Calculated properties

We ran DFT (PBEsol) on PtPd4Fe3 (I4/mmm, #139) (at the lattice parameters of Fe3Co4Pt) and found that its calculated VBM–CBM gap is 0.00 eV.
When NiSe (nickel monoselenide) (P63mc, #186) is calculated with hybrid DFT (HSE06), the calculated VBM–CBM gap is 0.00 eV.
When Y2Ge2Te5 (P3m1, #156) (P3m1 configuration, 36% heteroatomic pairs) is calculated with r²SCAN+rVV10, the calculated VBM–CBM gap is 0.00 eV.
We ran hybrid DFT (HSE06) on ZrAl2SrO6 (R32, #155) and found that its calculated VBM–CBM gap is 5.15 eV.
We ran DFT (LDA) on PdCo5 (Cm, #8) (spin-polarized, FM) and found that its calculated VBM–CBM gap is 0.00 eV.
We ran DFT (LDA) on ZnTe (zinc telluride) (P63mc, #186) and found that its calculated VBM–CBM gap is 0.85 eV. Measurements on ZnTe (F-43m) find a band gap of 2.26 eV.
We ran DFT (PBEsol) on Fe3Li2TeO8 (P63mc, #186) (+4.5% (0001) biaxial strain) and found that its calculated VBM–CBM gap is 0.00 eV.
When AlSc2N3 (P-3m1, #164) is calculated with HSEsol, the calculated VBM–CBM gap is 1.35 eV.
We ran DFT (PBE) on D022-Ga3Ti (+1.6% (100) biaxial strain) and found that its calculated VBM–CBM gap is 0.00 eV. When unstrained Ga3Ti (tetragonal, I4/mmm) is measured, the band gap is 0 eV (a metal, no gap).
We ran DFT (r2SCAN) on SnGe2Si2 (R3m, #160) and found that its calculated VBM–CBM gap is 0.16 eV.
When Pb3PSb (P2) (Pmm2 order) is calculated with DFT (PBEsol), the calculated VBM–CBM gap is 0.00 eV.
When In3ScN4 (Pc) is calculated with DFT (r2SCAN), the calculated VBM–CBM gap is 1.19 eV.
We ran HSE06@PBE on orthorhombic ZnSiN2 (Pna21) (+1.6% biaxial strain in the (010) plane) and found that its calculated VBM–CBM gap is 4.70 eV.
When Si6CGe5 (P3m1) (+1.5% biaxial strain in the (0001) plane) is calculated with DFT (LDA), the calculated VBM–CBM gap is 0.00 eV.
We ran DFT (PBEsol) on CrSb2 (chromium diantimonide) (Pnn2, #34) (-3.6% strain along [010], no Poisson relaxation) and found that its calculated VBM–CBM gap is 0.00 eV. In the lab, unstrained CrSb2 (Pnnm) shows a band gap of 0.1 eV (single crystal, activated resistivity).
When Li2CuAlAs2 (R3m) is calculated with DFT (PBE), the calculated VBM–CBM gap is 0.00 eV.
When Pb4SSeTe2 (R3m, #160) (+1% (0001) biaxial strain) is calculated with DFT (LDA), the calculated VBM–CBM gap is 0.27 eV.
When W3MoO12 (P4/mmm) (+0.5% biaxial strain in the (001) plane) is calculated with DFT (PBEsol), the calculated VBM–CBM gap is 0.22 eV.
When Hg5S4Te (I-4m2, #119) is calculated with r²SCAN0, the calculated VBM–CBM gap is 0.60 eV.
We ran PBE0@PBE on w-BN (P63mc) (+3% biaxial strain in the (0001) plane) and found that its calculated VBM–CBM gap is 7.45 eV. Experiment gives unstrained BN (hexagonal, P63/mmc) a band gap of 5.95 eV (single crystal, direct, estimated from experiment).
We ran GLLB-SC on ZrHfCl8 (P2, #3) (sheared by +2.25% between the [100] and [010] axes) and found that its calculated VBM–CBM gap is 6.03 eV.
We ran GW (G0W0@PBE) on TiZr2HfO8 (Pm, #6) and found that its calculated VBM–CBM gap is 5.57 eV.
We ran GW (G0W0@PBE) on Cu2O (red copper oxide) (Pn-3m, #224) and found that its calculated VBM–CBM gap is 1.30 eV. As measured, Cu2O (Pn-3m) has a band gap of 2.12 eV (300 K).
When CaSO4 (anhydrous calcium sulfate) (F-43m, #216) (at 1 gigapascals) is calculated with SCAN, the calculated VBM–CBM gap is 5.70 eV.